DFT results

According to LDA, TaWS2Se2 (P3m1) (P = 2 GPa) has a volume of 18.2 A^3/atom. At the PBE level, ordered Ge0.25Si0.75 (Fmm2) (remark: without LO-TO splitting) shows a highest phonon wavenumber at q = 0 (without LO–TO splitting) of 491 1/cm. In experiments on Ge0.25Si0.75 (diamond-type random alloy, Fd-3m), the highest zone-centre phonon is 502 cm⁻¹ (film, 300 K, Raman scattering). At the PBE level, ordered Mg0.25Cd0.5Zn0.25Te (Pmmm) (P = 3 GPa) shows a volume of 25.8 A^3/atom. According to PBEsol, TiWO5 (Pmc21) has a unit-cell parameter a of 3.449 Å, a length of lattice vector b of 5.450 Å, a length of lattice vector c of 11.92 Å, a volumetric mass density of 4.620 g/cm^3 and an average nearest-neighbor distance of 1.810 Å. At the PW91 level, LuYGa2O6 (P4/mmm) shows a m_e* of 0.50 m0. According to PBEsol, Ta3Ti3C4 (P3m1) has a volumetric mass density of 9.721 g/cm^3, an average nearest-neighbor distance of 2.121 Å, a unit-cell parameter a of 3.091 Å, a length of lattice vector c of 15.17 Å and a mean first-shell distance ⟨R⟩ for the Ta site of 2.177 Å. According to revPBE, ordered Sc0.5Al0.5N (R-3m) has a volume of 10.1 A^3/atom. At the PET-OMat-S (machine-learned potential) level, SbNO (P21/c) shows a volume of 12.2 A^3/atom. At the PBE level, Be3CaO4 (I-42m) shows a theoretical E_g^dir of 4.960 eV. According to PBEsol, WTiO4 (Cmmm) ([001] axis strained by +1%, remaining dimensions unchanged) has an electronic DOS in a window of about ±0.2 eV centered on the Fermi energy of 0.601 states/eV per atom, a strain energy of 1.195 meV/atom and a longitudinal stress in uniaxial tension (+) or compression (−) of 3.964 GPa. At the LDA level, rhombohedral antimony triselenide shows a ΔH_f of -0.23 eV/atom. In the lab, Sb2Se3 (orthorhombic, Pnma) shows a formation enthalpy of -127.6 kJ/mol, or -0.2645 eV/atom (298 K). According to PET-MAD-S 1.6 (machine-learned potential), ordered Sc0.5In0.5N (C2/m) (under +3.38% shear between [100] and [010]) has a strain energy of 4.143 meV/atom and a shear stress τ of 3.356 GPa. According to PBE, T2-MgAl2C2 has a hole conductivity effective mass (directional harmonic mean) of 0.611 m0. At the PBEsol level, Y3AlN4 (P3m1) shows a volumetric mass density of 4.583 g/cm^3, an average nearest-neighbor distance of 2.114 Å, a unit-cell parameter a of 3.706 Å, a length of lattice vector c of 10.65 Å and an average of the 4 shortest interatomic distances from the Y site of 2.226 Å. At the PBEsol level, TiNbSi2 (Immm) shows a unit-cell parameter a of 3.537 Å, a length of lattice vector b of 4.475 Å, a length of lattice vector c of 7.504 Å, a volumetric mass density of 5.507 g/cm^3, an average nearest-neighbor distance of 2.566 Å and a d_min(Si–first shell) of 2.554 Å. At the r²SCAN+rVV10 level, CsAg3O2 (P-3m1) (+0.8% biaxial strain in the (0001) plane) shows a theoretical E_g^dir of 1.675 eV. At the MACE-MPA-0 (machine-learned potential) level, orthorhombic ruthenium diboride (biaxial ε_∥ = +0.8%, (001) plane) shows a strain energy of 1.880 meV/atom and a ⟨σ_∥⟩ (tension positive) of 4.103 GPa. At the MACE-MPA-0 (machine-learned potential) level, HfGeSi2O8 (P3m1) shows a volume of 21.2 A^3/atom. At the PBEsol level, Pt4Pd3NiSi8 (Pm) (biaxial ε_∥ = +3%, (001) plane) shows a volume of 14.9 A^3/atom. According to PBEsol, FePt (Pm-3m) (remark: not the ground state) has a unit-cell parameter a of 3.012 Å, a volumetric mass density of 15.25 g/cm^3, an average nearest-neighbor distance of 2.608 Å and a closest interatomic contact involving platinum of 2.608 Å. Experiment gives FePt (P4/mmm) a density of 15.5 g/cm³ (equiatomic permanent-magnet alloy). According to PBEsol, Ni3Au3Sn2 (Pm) (biaxial ε_∥ = -0.5%, (001) plane) has a longest Sn–neighbour distance in the first coordination sphere of 3.113 Å and an out-of-plane strain ε_⊥ for the (001) orientation of 0.851 %. According to PBEsol, Mn2PtNi (P4/mmm) (remark: not the ground state) has a magnetization M of 2.02 μB/atom. According to PET-OMAD-S+D3(BJ) (machine-learned potential), ordered Al0.25In0.75N (Cm) (biaxial ε_∥ = -1.5%, (010) plane) has a volume of 13.6 A^3/atom. At the Buckingham (force field) level, rutile TiO2 (P42/mnm) (+1% biaxial strain in the (001) plane) shows a lowest optical-branch frequency at the BZ center (negative for an imaginary mode) of 159.3 1/cm. At the PBE level, Mn3Sn (P63/mmc) shows a magnetization M of 1.31 μB/atom. At the PBEsol level, Fe3Ni3O8 (Imm2) (remark: doubtful) shows a unit-cell parameter a of 5.607 Å, a length of lattice vector b of 5.745 Å, a length of lattice vector c of 8.147 Å, a volumetric mass density of 5.968 g/cm^3, an average nearest-neighbor distance of 1.889 Å and a d_min(O–first shell) of 1.857 Å. According to optB88-vdW, ZrTi2N3 (P-3m1) (on the lattice of ZrV2N3) has a theoretical band gap E_g of 0.00 eV. At the PBEsol level, TiTaVSi6 (P2) (ε_biax = -3% in the (001) plane, all other strains zero) shows an electronic DOS in a window of about ±0.2 eV centered on the Fermi energy of 0.263 states/eV per atom, a strain energy of 40.38 meV/atom and a ⟨σ_∥⟩ (tension positive) of -17.01 GPa. At the LDA level, TaMo (Cmmm) shows an electronic DOS in a window of about ±0.2 eV centered on the Fermi energy of 0.629 states/eV per atom and an average band velocity magnitude at E_F of 7.350 10⁵ m/s. According to PBE, an ultrathin sheet of ordered HgCl0.5Br1.5 (remark: doubtful) has a unit-cell parameter a of 4.894 Å and an average of the 6 shortest interatomic distances from the Hg site of 3.036 Å. At the PBEsol level, Cs2CdS2O6 (R-3m) (P = 6 GPa) shows a unit-cell parameter a of 5.522 Å, a length of lattice vector c of 19.40 Å, a volumetric mass density of 5.234 g/cm^3, an average nearest-neighbor distance of 1.875 Å, a d_min(O–first shell) of 1.545 Å and a longest O–neighbour distance in the first coordination sphere of 1.545 Å. At the WC level, Co3Pd (C2/m) shows an electronic DOS in a window of about ±0.2 eV centered on the Fermi energy of 0.997 states/eV per atom, a spin polarization ratio near the Fermi energy of -71.49 % and a maximum local spin moment of 1.774 μ_B.